Simulation summary

Crystal & Space group & observed & Theory & Remark & Formation energy [eV atom⁻¹] \\
\hline
ZnSb4Te7 & P-3m1 & - & r2SCAN+rVV10 & - & -0.2 \\
MgTcF$_6$ & R$\bar{3}$, No. 148 & - & DFT-PBEsol & - & -2.5 \\
V$_6$WSi & Pm$\bar{3}$, No. 200 & - & BEEF-vdW & - & -0.2 \\
Hf$_2$MoSe$_4$Te$_2$ & P$\bar{6}$m2, No. 187 & - & DFT-HSE06 & doubtful: it includes the strain energy of another functional's geometry & -1.0 \\
rhombohedral potassium niobate & R3m, No. 160 & KNbO3 (orthorhombic perovskite, Amm2): formation enthalpy -1336 kJ/mol (powder, 298 K, oxide melt solution calorimetry with thermochemical cycle) & DFT-PBEsol & - & -2.6 \\
CoPt6In & P4/mmm & - & DFT-r2SCAN & not the ground state & -0.3 \\
Ru3AgCu4 & Cm & - & DFT-r2SCAN & - & 0.3 \\
TaSiCSn & Pmm2, No. 25 & - & MACE-MPA-0 (machine-learned potential) & - & 0.6 \\
SnSc2Te4 & R3m & - & SevenNet-l3i5 (machine-learned potential) & doubtful: it includes the strain energy of another functional's geometry & -0.9 \\
strontium orthogermanate (Sr$_2$GeO$_4$) & I4/mmm, No. 139 & - & BEEF-vdW & - & -2.5 \\
Pb$_3$SnS$_4$ & Pmn2$_1$, No. 31 & - & BLYP & doubtful: it includes the strain energy of another functional's geometry & -0.5 \\
La$_2$Pd$_2$Cu & C2/m, No. 12 & - & r2SCAN+SOC & doubtful: it includes the strain energy of another functional's geometry & -0.7 \\